## As4 Cd1 In4 S1 in #160
r²SCAN+rVV10 results
remark: may be too low, without LO-TO splitting
maximum phonon frequency: 320 cm-1

## Ba4 Ir1 O6 in #167
DFT-r2SCAN results
maximum phonon frequency: 539 cm-1
average phonon frequency: 240 cm-1
Debye temperature from the mean phonon frequency: 461 K
widest phononic band gap: 16 cm-1
zero-point energy: 44.7 meV atom⁻¹
isochoric specific heat capacity (298 K): 0.285 J g⁻¹ K⁻¹

## pentacalcium fluoride triphosphate in #176
DFT-r2SCAN results
maximum phonon frequency: 1134 cm-1
average phonon frequency: 438 cm-1
Debye temperature from the mean phonon frequency: 840 K
widest phononic band gap: 342 cm-1
zero-point energy: 81.5 meV atom⁻¹
isochoric specific heat capacity (298 K): 0.727 J g⁻¹ K⁻¹
expt.: Debye temperature 550 K (calorimetric, low-temperature heat capacity)

## β-yttrium trialuminide
DFT-r2SCAN results
maximum phonon frequency: 329 cm-1
average phonon frequency: 219 cm-1
Debye temperature from the mean phonon frequency: 420 K
widest phononic band gap: 10 cm-1
zero-point energy: 40.7 meV atom⁻¹
isochoric specific heat capacity (298 K): 0.532 J g⁻¹ K⁻¹